crystal	space group	system	experiment	theory	remark	result
CaCdAl intermetallic	P-62m	-	-	PBEsol	-	volume 23.2 Å³ per atom
tungsten tantalum silicide W₂TaSi₆	Fmmm	-	-	PBE	-	volume 14.1 Å³ per atom
tantalum niobium vanadium oxide TaNb₂VO₁₀	Amm2	-	-	optB88-vdW	doubtful: it includes the strain energy of another functional's geometry	formation energy -2.68 eV per atom
SrPb	Cmcm	-	-	optB88-vdW	-	density of states within about 0.2 eV of the Fermi level 0.396 states/eV per atom; Drude plasma energy (mean over directions) 2.985 eV; resistivity times mean free path, ρλ (mean over directions) 34.28 10⁻¹⁶ Ω m²
Fe₂Co₂PtNi intermetallic	Amm2	(010) in-plane biaxial strain of -1.2%	-	PET-OMat-S (machine-learned potential)	-	volume 11.9 Å³ per atom
silver copper chloride AgCuCl₂	P3m1	P = 4 GPa	-	HSEsol	-	calculated smallest direct gap 1.940 eV
InGaO₃ II	-	uniaxial strain ∥ [0001]: +1.5%	-	PBE	-	energy relative to the unstrained cell 1.543 meV/atom; uniaxial stress, positive in tension 2.736 GPa
GeZrO₄	P-4m2	-	GeZrO4 (I41/a): highest zone-centre phonon = 802 cm⁻¹ (powder, Raman spectroscopy)	PBEsol	without LO-TO splitting	highest zone-center phonon 704 cm⁻¹
RbW2O6	Fm-3m	-	-	PBE	doubtful: it includes the strain energy of another functional's geometry	formation energy -2.14 eV per atom
niobium titanium nitride Nb₄TiN₅	I4/mmm	-	-	PBE	-	volume 10.6 Å³ per atom
tungsten molybdenum nitride WMoN₂	P-3m1	-	-	optB88-vdW	-	formation energy -0.69 eV per atom
rock salt barium monosulfide	-	-	smallest direct gap = 3.94 eV (NaCl type, single crystal, 2 K, direct gap at X point)	PBE+SOC	-	calculated smallest direct gap 2.259 eV
magnesium manganese oxide MgMnO₂	Cm	-	-	SCAN	not the ground state	electron effective mass 0.28 electron masses
dysprosium cobalt carbide DyCo₄C₄	P4₂/n	-	-	PBE	4f levels left out	calculated gap between filled and empty bands at the mesh's k-points, which can be wider than the band gap (0 if under 0.1 eV) 0.00 eV
CoAg	P-6m2	-	-	PBEsol	-	magnetic moment 0.84 μB per atom
CuGaSSe	P-6m2	-	-	PBE+D3(BJ)	-	formation energy -0.22 eV per atom